With PBEsol, we obtain for ordered In0.5Ga0.5As0.5P0.5 [P-4m2] (remark: without LO-TO splitting) a highest-frequency Γ mode without LO–TO splitting of 339 cm⁻¹.

With HSE06, we obtain for Mg3Cd3Se5Te [P3m1] (-2.4% uniaxial deformation along [0001]) a minimum optical phonon frequency ω_min at the Γ point (imaginary modes negative) of 23.20 cm⁻¹.

With HSE06, we obtain for BaAu2SiTe3Se [P1] (-1.6% uniaxial deformation along [100]) a first-shell Te bond distance (max.) of 2.605 Å and a mean transverse strain ε_trans of 0.483 %.

Calculations on RbInO2 [R-3m] (+3% uniaxial deformation along [0001]) with SevenNet-0 (machine-learned potential) yield a volume per atom of 16.6 Å^3/atom.

Calculations on CaFe2Al3 [P4/mmm] (at the lattice parameters of CaRu2Al3) with HSE06 yield a theoretical VBM–CBM gap of 0.00 eV.

Calculations on BaP2O6 [P-31m] with LDA yield a conduction-band effective mass of 0.61 mₑ.

Calculations on SnSTe [I2_12_12_1] (-1% uniaxial deformation along [100]) with r2SCAN yield a strain energy per atom of 0.194 meV per atom and a tension-positive uniaxial stress of -0.175 GPa.

Calculations on Al2RuCu [Fm-3m] with HSE06 yield an elastic tensor component C44 of 112.7 GPa and a Voigt-Reuss-Hill Poisson ratio ν_VRH of 0.352.

With r2SCAN, we obtain for ordered Sn0.25Si0.75 [R-3m] (+3% biaxial (0001) strain at constant perpendicular cell length) a strain energy per atom of 23.62 meV per atom and an average in-plane normal stress (+ tensile, − compressive) of 4.997 GPa.

Measurements on unstrained GaN (P63mc) find a band gap of 3.39 eV (bulk). With LDA, we obtain for GaN [R3m] (-0.8% biaxial strain in the (0001) plane) a theoretical VBM–CBM gap of 1.89 eV.

With r²SCAN+SOC, we obtain for Ga3AlN3As [P3m1] a ΔHf of -0.41 eV atom⁻¹.

With HSE06, we obtain for MgSe [P4_2/mnm] (at 3 GPa) a volume change of -6.032 %.

With r²SCAN+SOC, we obtain for Ir5Al3 [Cmmm] (at the lattice parameters of Pt5Al3) a D(E) averaged from about 0.2 eV below to about 0.2 eV above EF of 0.798 states/eV per atom.

Experimentally, AgAlO2 (orthorhombic β, Pna21) has a band gap of 2.95 eV. With GLLB-SC, we obtain for 2H delafossite AgAlO2 a theoretical VBM–CBM gap of 2.63 eV.

With r2SCAN, we obtain for In3BiO7 [Cmcm] a volume per atom of 12.8 Å^3/atom.

Calculations on Ba2ZnSn [Fm-3m] with PBEsol+SOC yield a volume per atom of 34.5 Å^3/atom.

With HSE06, we obtain for ordered GaP0.2As0.2Sb0.6 [R3m] (+0.5% uniaxial deformation along [11-20]) a volume per atom of 26.0 Å^3/atom.

Calculations on Mn2SnSe4 [Cmmm] with r2SCAN yield a ΔHf of -0.71 eV atom⁻¹.

Calculations on BaHfSb2O8 [C2/m] with G0W0+BSE yield a ground-state direct-exciton binding energy of 1.323 eV, a lowest optically allowed excitonic transition energy of 4.149 eV and a refractive index at 589 nm including excitonic effects of 1.837.

With SCAN, we obtain for SrBe2P2 [I4/mmm] a volume per atom of 16.8 Å^3/atom.

Calculations on Co3NiAl4 [Im-3m] with PBEsol yield a volume per atom of 11.4 Å^3/atom.

With PBEsol+DMFT, we obtain for LaAgNiZn [R3m] a largest local d moment surviving at long times in the paramagnet of 0.065 μ_B, a max. instantaneous d moment of 0.956 μ_B and a quasi-particle mass in units of the bare band mass of 1.133.

With HSE06, we obtain for Cu2CdSiS2Te2 [C2] (+1% uniaxial deformation along [001]) (remark: without LO-TO splitting) a highest-frequency Γ mode without LO–TO splitting of 484 cm⁻¹.

When Pd (Fm-3m) is measured, the volume is 14.75 Å³/atom (diffraction). Calculations on hcp Pd with SevenNet-0 (machine-learned potential) yield a volume per atom of 15.5 Å^3/atom.

Calculations on VCr2Rh9 [P-3m1] with PET-OMat-S (machine-learned potential) yield a volume per atom of 13.6 Å^3/atom.

With vdW-DF-cx, we obtain for RbYSTe [R3m] a volume per atom of 31.0 Å^3/atom.

Calculations on HgBe7S5Se3 [P3m1] with PET-OMat-S+D3(BJ) (machine-learned potential) yield an elastic tensor component C44 of 41.88 GPa, a Voigt-Reuss-Hill Poisson ratio ν_VRH of 0.252, a polycrystalline longitudinal sound velocity of 5.947 km/s, an aggregate shear-wave velocity VS of 3.423 km/s and a θD from the mean sound velocity of 447.3 K.

With r²SCAN+SOC, we obtain for AgTaWMo [Cmm2] a D(E) averaged from about 0.2 eV below to about 0.2 eV above EF of 0.727 states/eV per atom and an average electron speed at the Fermi level of 4.490 10⁵ m/s.

Calculations on In5AlP4As2 [P3m1] (under biaxial strain of +0.8% in the (0001) plane) with HSE06 yield an out-of-plane strain ε⊥ for the (0001) orientation of -0.406 %.

Calculations on Si4GeSn3 [P-43m] with BLYP yield a bulk elastic modulus of 45 GPa.

Calculations on WPt5 [P4/mmm] with r2SCAN yield a volume per atom of 15.3 Å^3/atom.

With PBEsol, we obtain for ordered Zr0.25Ti0.25Hf0.5O2 [Immm] a minimum optical phonon frequency ω_min at the Γ point (imaginary modes negative) of 52.97 cm⁻¹.